DFT results

When InB3N3Sb (Pmm2) is calculated with PET-OMAD-S (machine-learned potential) (remark: doubtful: it includes the strain energy of another functional's geometry), the formation energy is -0.15 eV per atom.
When WPtSe2Te2 (P2/m) is calculated with r²SCAN+rVV10 (remark: doubtful: it includes the strain energy of another functional's geometry), the formation energy is -0.14 eV per atom.
We ran revPBE on Pt2PdTiSi4 (Pm) and found that its formation energy is -0.54 eV per atom.
When Ta2NbVC2 (P3m1) is calculated with PBE, the formation energy is -0.56 eV per atom.
When IrNiGe (P63/mmc) is calculated with LDA (remark: doubtful: it includes the strain energy of another functional's geometry), the formation energy is -0.20 eV per atom.
When Ag3Cu3Sn2 (Amm2) is calculated with LDA (remark: doubtful: it includes the strain energy of another functional's geometry), the formation energy is 0.04 eV per atom.
We ran LDA on CaPbZr2O6 (Pmm2) and found that its formation energy is -3.15 eV per atom.
We ran PBE on K3Au3Sb2 (R-3m) and found that its formation energy is -0.47 eV per atom.
When SiC (P63/mmc) is calculated with r²SCAN, the formation energy is 0.50 eV per atom. In experiments on SiC (F-43m), the formation enthalpy is -73.19 kJ/mol (298.15 K).
We ran PBE on HgZn2Sn (F-43m) and found that its formation energy is 0.20 eV per atom.
When W2MoSi6 (C2/m) is calculated with PBEsol, the formation energy is -0.50 eV per atom.
When TaSbO5 (I4mm) is calculated with r²SCAN, the formation energy is -2.05 eV per atom.
When ordered YSc2.5In0.5N4 (C222) is calculated with optB86b-vdW, the formation energy is -1.77 eV per atom.
When spinel ZnGa2O4 (Fd-3m) is calculated with PBEsol (remark: doubtful: it includes the strain energy of another functional's geometry), the formation energy is -1.86 eV per atom.
When hexagonal YAlO3 is calculated with SevenNet-l3i5 (machine-learned potential), the formation energy is -3.23 eV per atom. As measured, YAlO3 (perovskite, Pnma) has a formation enthalpy of -1813.4 kJ/mol (298 K).
We ran PET-MAD-S 1.6 (machine-learned potential) on ordered Na0.5Li0.5Cl (P4/mmm) and found that its formation energy is -2.06 eV per atom.
We ran vdW-DF2 on SbB7N8 (P-6m2) (remark: doubtful: it includes the strain energy of another functional's geometry) and found that its formation energy is 0.24 eV per atom.
We ran PBE on a two-dimensional structure of NbSnSe4 (remark: doubtful: it includes the strain energy of another functional's geometry) and found that its formation energy is -0.52 eV per atom.
When HfSnS4 (P-4m2) is calculated with SevenNet-0 (machine-learned potential), the formation energy is -0.81 eV per atom.
When Fe3Co2Pd2 (R3m) is calculated with SevenNet-0 (machine-learned potential), the formation energy is 0.04 eV per atom.
We ran LDA on ScAlO3 (Cm) (remark: doubtful: it includes the strain energy of another functional's geometry) and found that its formation energy is -3.51 eV per atom.
We ran WC on Ga2GeSiO7 (Cm) (remark: doubtful: it includes the strain energy of another functional's geometry) and found that its formation energy is -2.01 eV per atom.
When ordered Zr0.25Ti0.75Si (Pmmm) is calculated with SevenNet-l3i5 (machine-learned potential), the formation energy is -0.53 eV per atom.
When rock-salt BaS (Fm-3m) is calculated with PET-MAD-S 1.6+D3(BJ) (machine-learned potential), the formation energy is -2.55 eV per atom. As measured, BaS (Fm-3m) has a formation enthalpy of -464 kJ/mol (298 K).